Calculated properties

Task: estimate the r²SCAN result for Al₂PdPtZr₂ (space group P6̄m2).
Answer: formation energy from the elements -0.9 eV/atom

Experiment gives Ca2SnO4 (Pbam) a = 5.75, b = 9.699, c = 3.266 Å (orthorhombic Pb2PtO4-type, powder XRD, on the paper's own axes).
Q: What does r²SCAN give for Ca2SnO4 (space group Pbam)?
A: The crystal density is 4.790 g/cm^3, the mean NN distance is 2.154 Å, the lattice parameter a is 5.745 Å, the lattice constant b is 9.713 Å, the c is 3.266 Å and the mean distance between the calcium site and the 6 closest atoms is 2.382 Å.

Task: estimate the r2SCAN+D3(BJ) result for ThSe₂Cl₂ (space group C2/m) (-3% equibiaxial strain in (001)).
Answer: energy relative to the unstrained structure 11.75 meV/atom and mean in-plane stress (negative in compression) -2.192 GPa

Task: estimate the BEEF-vdW result for CuHfSc₂ (space group P4/mmm) (uniaxial strain ∥ [001]: +1%).
Answer: lowest zone-center optical phonon frequency (negative if imaginary) 103.2 cm-1

Q: What does HSE06 give for copper germanide (space group I4/mmm) (remark: doubtful: it includes the strain energy of another functional's geometry)?
A: The total-energy difference E − E_Pm3̄m is 2.63 meV/atom.

Task: estimate the PET-MAD-S 1.6 (machine-learned potential) result for ordered Ba₀.₅Sr₀.₅CuSF (space group P4mm) (remark: without LO-TO splitting).
Answer: maximum zone-center phonon frequency (no LO-TO splitting) 312 cm-1

Task: estimate the r2SCAN+SOC result for Al₂AuPt₃Mg₄ (space group C2).
Answer: formation energy from the elements -0.8 eV/atom

Task: estimate the PBEsol result for ordered LiBr₀.₂₅Cl₀.₇₅ (space group Amm2).
Answer: crystal density 2.013 g/cm^3, mean NN distance 2.367 Å, lattice parameter a 3.992 Å, lattice constant b 9.279 Å, c 9.533 Å and mean distance between the lithium site and the 4 closest atoms 2.398 Å

Q: What does evGW0@r2SCAN give for aluminum monotelluride (space group R3̄m)?
A: The calculated minimum direct band gap is 2.752 eV.

Q: What does PBEsol give for CdHe₂HfF₆ (space group Fm3̄m) (cell parameters taken from CdHe₂TiF₆)?
A: The lowest zone-center optical phonon frequency (negative if imaginary) is -96.84 cm-1, the average high-frequency dielectric constant is 2.173, the directionally averaged long-wavelength refractive index is 1.474 and the birefringence (ne − no) is 0.000.

In the lab, MgTiO3 (R-3) shows a band gap of 3.7 eV (298 K).
Task: estimate the r²SCAN result for LiNbO3-type MgTiO3 (space group R3c).
Answer: calculated minimum direct band gap 4.059 eV

Task: estimate the evGW0@PBEsol result for PbPdCl₆ (space group R3̄m).
Answer: calculated VBM–CBM gap 2.7 eV

Task: estimate the evGW@r2SCAN result for GeSi2 (space group P-3m1).
Answer: calculated VBM–CBM gap 1.1 eV

In experiments on LaScO3 (Pnma), the volume is 13.31 Å³/atom (diffraction).
Task: estimate the PBEsol result for lanthanum scandate (space group P2₁/m).
Answer: volume 16 Å³ per atom

Task: estimate the PBEsol result for TiNi2Sn (space group Fm-3m).
Answer: lowest zone-center optical phonon frequency (negative if imaginary) 114.1 cm-1

Q: What does optB86b-vdW give for LaY4Cd (space group P4/mmm)?
A: The DOS within ~0.2 eV of EF is 1.460 states/eV per atom.

Task: estimate the rMGGAC result for CsZnP (space group P-6m2) (remark: doubtful).
Answer: directional harmonic mean hole mass ⟨1/mh*⟩⁻¹ 0.310 m_0

Q: What does PBEsol+SOC give for ordered Mg₁.₅Hg₀.₅MnS₃ (space group P3m1) (remark: not the ground state)?
A: The net magnetization is 0.8 μ_B/atom.

Task: estimate the PBEsol result for Pb2GeSn (space group P3m1) (-1.6% biaxial strain in the (0001) plane) (remark: doubtful).
Answer: energy relative to the unstrained structure 4.310 meV/atom

Task: estimate the HSE06 result for Zn₄ScLa (space group P6/mmm).
Answer: lowest zone-center optical phonon frequency (negative if imaginary) 51.14 cm-1

Q: What does PET-OMat-S (machine-learned potential) give for Zn₂MgC₃N₆ (space group C2/m)?
A: The bulk modulus B0 is 96 GPa.

Task: estimate the LDA result for Ba2HfTiRh2As4 (space group C222).
Answer: volume 22 Å³ per atom

Experiment gives SiC (24-layer polytype, R3m) a volume of 10.37 Å³/atom (diffraction).
Task: estimate the MS-B86bl result for silicon carbide (space group P3m1).
Answer: volume 10 Å³ per atom

Q: What does RPA@r2SCAN give for NbTiCN (space group P4/mmm)?
A: The formation energy from the elements is -1.2 eV/atom.